With DFT-LDA, we obtain for Hf3Ti2MoN6 [#6] (under biaxial strain of -2.4% in the (010) plane) a mean density of states in a window of roughly ±0.4 eV centred on E_F of 0.396 states/eV per atom.

With GGA-PBEsol, we obtain for γ-CuBr [F-43m] (+2% biaxial strain in the (111) plane) a lowest Γ-point phonon frequency excluding acoustic modes (imaginary reported as negative) of 136.8 1/cm.

With GGA-PBEsol, we obtain for W3MoCrN5 [#156] (-0.5% [0001] uniaxial strain) a mean density of states in a window of roughly ±0.2 eV centred on E_F of 0.632 states/eV per atom, a spin polarization near the Fermi level of 15.00 %, an elastic strain energy of 0.544 meV atom⁻¹ and a uniaxial stress (tension positive) of -3.201 GPa.

With MS2, we obtain for LaFeO3 [#221] (remark: doubtful: it includes the strain energy of another functional's geometry) a heat of formation of -2.62 eV/atom. When LaFeO3 (Pnma) is measured, the formation enthalpy is -1351 kJ/mol (compiled experimental thermochemistry).

Calculations on WPdGe [P-62m] with SevenNet-0 (machine-learned potential) yield a volume of 15.2 A^3/atom.

Calculations on WSSe [P-3m1] with PBE+D3(BJ) yield an elastic stiffness coefficient c33 of 67.76 GPa, an elastic stiffness coefficient c44 of 21.69 GPa and an isotropic Poisson ratio (VRH) of 0.198.

With GGA-PBE, we obtain for SrPtAs [#194] (-3.6% [1-100] uniaxial strain) a calculated energy band gap of 0.00 eV. Experimentally, unstrained SrPtAs (P63/mmc) has a band gap of 0 eV (a metal, no gap).

Calculations on Bi3Sb [#6] (+2.25% [001] uniaxial strain) with DFT-LDA yield an elastic strain energy of 2.853 meV atom⁻¹ and a uniaxial stress (tension positive) of 1.141 GPa.

Calculations on W4S5Se3 [#6] (under biaxial strain of +0.5% in the (001) plane) with PBE+D3(BJ) (remark: doubtful) yield an average electron effective mass of 0.43 m0.

Calculations on rhombohedral GeTe (under biaxial strain of +1.5% in the (0001) plane, other dimensions fixed) with GGA-PBEsol yield a lowest Γ-point phonon frequency excluding acoustic modes (imaginary reported as negative) of 68.08 1/cm.

With GGA-PBEsol, we obtain for In2Ga5P7 [#160] (+4.5% [1-100] uniaxial strain, lateral dimensions fixed) an average electron effective mass of 0.08 m0.

Calculations on 21R-SiC (+1.5% [1-100] uniaxial strain) with GGA-PBE yield an average electron effective mass of 0.44 m0. In experiments on unstrained SiC (phase not stated), the electron mass is 0.6 m_e (mean value).

Calculations on TiWAs2 [#44] (under biaxial strain of +1% in the (010) plane) with GGA-PBEsol yield a unit cell dimension a of 3.362 Å, a cell parameter along the b axis of 3.358 Å, a cell parameter along the c axis of 11.51 Å, a mass density of 9.752 g/cm^3, an average nearest-neighbour interatomic distance of 2.545 Å and a shortest As nearest-neighbour distance of 2.539 Å.

Calculations on tetragonal WSi2 (-1.5% [100] uniaxial strain) with optB88-vdW yield a volume of 13.7 A^3/atom. In the lab, unstrained WSi2 (I4/mmm) shows a volume of 13.48 Å³/atom (diffraction).

Calculations on Ga3AlN4 [#215] (-0.5% [111] uniaxial strain) with WC yield a calculated energy band gap of 2.05 eV. When Ga3AlN4 (alloy, P63mc) is measured, the band gap is 3.95 eV (film, 106 nm, 300 K, spectroscopic ellipsometry).

With GGA-PBE, we obtain for Sr2SnPbO6 [P4/mmm] (at 6 GPa) a volume of 14.2 A^3/atom.

With PBEsol+D3(BJ), we obtain for Al2NP [P3m1] (+2% biaxial strain in the (0001) plane, other dimensions held) a lowest Γ-point phonon frequency excluding acoustic modes (imaginary reported as negative) of 142.2 1/cm.

With PET-OMat-S (machine-learned potential), we obtain for In2Ni3Sn2 [#12] (remark: doubtful: it relaxed to a cell whose proportions differ from the given one's by over 8%) a lowest Γ-point phonon frequency excluding acoustic modes (imaginary reported as negative) of 38.82 1/cm.

Calculations on Ti2Pt2GeSi [P-4m2] with GGA-PBEsol yield an elastic stiffness coefficient c13 of 143.6 GPa, an elastic stiffness coefficient c33 of 235.0 GPa, an elastic stiffness coefficient c44 of 90.97 GPa, an isotropic Poisson ratio (VRH) of 0.325, a longitudinal sound speed in the polycrystalline material of 5.272 km/s and an aggregate shear-wave velocity V_S of 2.686 km/s.

With GGA-PBE, we obtain for ScInO3 [#161] an average electron effective mass of 0.40 m0.

Calculations on K4Cd2CS2 [#123] with GGA-PBE yield a calculated energy band gap of 0.00 eV.

Calculations on Hf3W3Sb2 [#155] with GGA-PBEsol yield a mass density of 15.17 g/cm^3, an average nearest-neighbour interatomic distance of 2.704 Å, a unit cell dimension a of 7.427 Å, a cell parameter along the c axis of 9.146 Å and a Hf-site bond length averaged over the 14 nearest neighbours of 3.061 Å.

Calculations on Ba4AlSn3 [#25] with revTPSS (remark: doubtful: it includes the strain energy of another functional's geometry) yield a heat of formation of -0.63 eV/atom.

Calculations on Ge4STe3 [Pm] (-1% uniaxial strain along [001]) with HSE06 hybrid DFT yield a calculated energy band gap of 0.66 eV.